{"compound": "Zr4AlN3", "space_group": "P63/mmc", "system": "on the lattice of Ti4AlN3", "method": "PBEsol", "avg. NN distance rNN [Å]": 2.184, "average first-shell bond length around the Zr site [Å]": 2.126}
{"compound": "V5CN4", "space_group": "R-3m", "system": "at 3 GPa", "method": "r²SCAN", "cell length a [Å]": 2.898, "c-axis length [Å]": 35.50, "crystallographic density Dx [g cm⁻³]": 6.227, "avg. NN distance rNN [Å]": 2.034, "shortest N nearest-neighbour distance [Å]": 2.035, "largest N–ligand distance in the first coordination shell [Å]": 2.101}
{"compound": "Ge₁₁C", "space_group": "P3m1", "system": "+0.8% biaxial strain in the (0001) plane", "method": "PBEsol", "V/N [Å^3/atom]": 21}
{"compound": "ordered Sc₀.₄In₀.₄Ga₀.₂N", "space_group": "Cm", "method": "PBEsol", "effective mass of electrons [m₀]": 0.20}
{"compound": "CuIn", "space_group": "R-3m", "method": "revPBE", "remark": "doubtful: it includes the strain energy of another functional's geometry", "ΔHf [eV atom⁻¹]": 0.2}
{"compound": "ordered Sc₀.₅Al₀.₅N", "space_group": "Cm", "system": "+1.5% uniaxial strain along [001]", "method": "LAK", "computed smallest valence-to-conduction band gap at the same k-point [eV]": 3.595}
{"compound": "PbGeTi₂O₆", "space_group": "P4/mmm", "method": "PBEsol", "crystallographic density Dx [g cm⁻³]": 6.709, "avg. NN distance rNN [Å]": 2.086, "cell length a [Å]": 3.880, "c-axis length [Å]": 7.751, "average nearest-neighbor distance at the 12-coordinate Ge site [Å]": 2.711}
{"compound": "Al₃Ga₃N₅Sb", "space_group": "Cm", "method": "PBE+D4", "ΔHf [eV atom⁻¹]": -0.6}
{"compound": "B2 thallium chloride", "method": "HSE06@PBE", "computed band gap [eV]": 2.6, "experimental value": "band gap = 3.22 eV (indirect)"}
{"compound": "H-phase Ti₂CS", "method": "PBEsol", "V/N [Å^3/atom]": 12, "experimental value": "volume = 12.49 Å³/atom (diffraction)"}
{"compound": "AlGa₅P₃As₃", "space_group": "Pmm2", "method": "GFN1-xTB (tight binding)", "min. optical phonon freq. at Γ (imag. as negative) [cm-1]": 48.74}
{"compound": "magnesium zirconate", "space_group": "P4mm", "method": "LDA", "ΔHf [eV atom⁻¹]": -3.1}
{"compound": "manganese(II) iodide", "space_group": "P3̄m1", "system": "at 4 GPa", "method": "LDA", "remark": "not the ground state", "net spin moment [μB per atom]": 1.7}
{"compound": "ordered In₀.₅Ga₀.₂₅Al₀.₂₅As₀.₇₅P₀.₂₅", "space_group": "Cm", "method": "PET-OMat-S (machine-learned potential)", "V/N [Å^3/atom]": 26}
{"compound": "VNbSi₂", "space_group": "Pmmm", "method": "PBEsol", "V/N [Å^3/atom]": 14}
{"compound": "Zr3TiN4", "space_group": "Pm-3m", "method": "AM05", "average DOS within approximately ±0.2 eV of the Fermi level [states/eV per atom]": 0.384}
{"compound": "α-quartz silica", "system": "-2.4% biaxial strain in the (0001) plane", "method": "revPBE", "remark": "doubtful", "harmonic mean of the directional hole effective masses [m₀]": 3.530}
{"compound": "ordered Hg₀.₂₅Zn₀.₇₅S₀.₅Se₀.₅", "space_group": "P3m1", "method": "LDA", "effective mass of electrons [m₀]": 0.08}
{"compound": "MoTaO₄", "space_group": "P2₁/c", "method": "PBEsol", "average nearest-neighbor distance at the 6-coordinate Mo site [Å]": 2.086}
{"compound": "GaAl2As3", "space_group": "I-4m2", "system": "+2% biaxial strain in the (001) plane", "method": "LDA", "computed smallest valence-to-conduction band gap at the same k-point [eV]": 0.618}
{"compound": "In₂EuSi₂", "space_group": "P4mm", "system": "-2.4% uniaxial strain along [001]", "method": "PBEsol", "cell length a [Å]": 4.403, "c-axis length [Å]": 6.948, "crystallographic density Dx [g cm⁻³]": 5.396, "avg. NN distance rNN [Å]": 2.772, "shortest Si nearest-neighbour distance [Å]": 2.670, "largest Si–ligand distance in the first coordination shell [Å]": 3.172}
{"compound": "Al₂In₅As₅Sb₂", "space_group": "R3m", "method": "PET-OMat-S (machine-learned potential)", "V/N [Å^3/atom]": 30}
{"compound": "Ti₂LaKO₆", "space_group": "P4/mmm", "system": "+1% biaxial strain in the (001) plane", "method": "LDA", "cell length a [Å]": 3.858, "c-axis length [Å]": 7.825, "crystallographic density Dx [g cm⁻³]": 5.274, "avg. NN distance rNN [Å]": 2.082, "shortest La nearest-neighbour distance [Å]": 2.631, "largest La–ligand distance in the first coordination shell [Å]": 2.751}
{"compound": "FeCrTe₂", "space_group": "P3̄m1", "method": "AM05", "average DOS within approximately ±0.2 eV of the Fermi level [states/eV per atom]": 0.496, "average Fermi velocity [10⁵ m/s]": 3.685, "spin polarization near EF [%]": 61.44, "maximum spin magnetic moment on a single atom [μB]": 2.882}
{"compound": "Bi₂CoGeO₆", "space_group": "R3", "system": "-1.5% biaxial strain in the (0001) plane", "method": "LDA+U", "average DOS within approximately ±0.2 eV of the Fermi level [states/eV per atom]": 0.616, "spin polarization near EF [%]": -100, "maximum spin magnetic moment on a single atom [μB]": 2.576}
{"compound": "WSiC₂", "space_group": "P4̄m2", "method": "PET-MAD-S 1.6 (machine-learned potential)", "VRH shear modulus G [GPa]": 74.62, "polycrystalline Young's modulus (Hill) [GPa]": 201.4, "C11 [GPa]": 361.1, "C12 [GPa]": 126.0, "C13 [GPa]": 171.5, "C33 [GPa]": 352.6}
{"compound": "CuSbPCl", "space_group": "P3m1", "system": "-0.75% biaxial strain in the (0001) plane", "method": "LDA", "V/N [Å^3/atom]": 20}
{"compound": "RuCo3Si8", "space_group": "Cmmm", "system": "-2.25% biaxial strain in the (001) plane", "method": "PBE", "average DOS within approximately ±0.4 eV of the Fermi level [states/eV per atom]": 0.381}
{"compound": "HfTiB2", "space_group": "P21/m", "method": "PET-OMat-S (machine-learned potential)", "remark": "without LO-TO splitting", "highest phonon wavenumber at q = 0 (without LO–TO splitting) [cm-1]": 709}
{"compound": "CoIrSi₄", "space_group": "R3̄m", "method": "PET-OMat-S (machine-learned potential)", "C44 [GPa]": 62.74}
{"compound": "Ga3AlAs4", "space_group": "I-42m", "system": "+2% uniaxial strain along [100]", "method": "PBEsol", "remark": "without LO-TO splitting", "highest phonon wavenumber at q = 0 (without LO–TO splitting) [cm-1]": 350}
{"compound": "VSbO3", "space_group": "Cc", "method": "r²SCAN", "net spin moment [μB per atom]": 0.4}